PET-OMat-S+D3(BJ) (machine-learned potential) gives In2SeS in Cm an energy of formation of -0.54 eV per atom. PBE+D3(BJ) predicts that trigonal Ga2AlIn3N6 in P31m, No. 157 (remark: doubtful: it includes the strain energy of another functional's geometry) has an energy of formation of -0.33 eV per atom. DFT-PBE gives tetragonal bismuth oxyselenide in I4/mmm, No. 139 an energy of formation of -0.98 eV per atom. When it is measured, the formation enthalpy is -438 kJ/mol, or -0.907 eV per atom (give or take 0.035, at 298 K, from decomposition pressures). PET-OMat-S (machine-learned potential) gives CdHg3Se4 in P-43m an energy of formation of -0.30 eV per atom. DFT-PBE predicts that rhombohedral Hf3SiO8 in R-3, No. 148 has an energy of formation of -3.03 eV per atom. DFT (LDA) predicts that rhombohedral NbBiCs4Br12 in R-3m, No. 166 (remark: doubtful: it includes the strain energy of another functional's geometry) has an energy of formation of -1.55 eV per atom. PET-MAD-S 1.6 (machine-learned potential) gives tetragonal Ge4SnSiN8 in I-4, No. 82 an energy of formation of -0.20 eV per atom. DFT-PBE predicts that monoclinic AlTlPAs in Pm, No. 6 has an energy of formation of -0.15 eV per atom.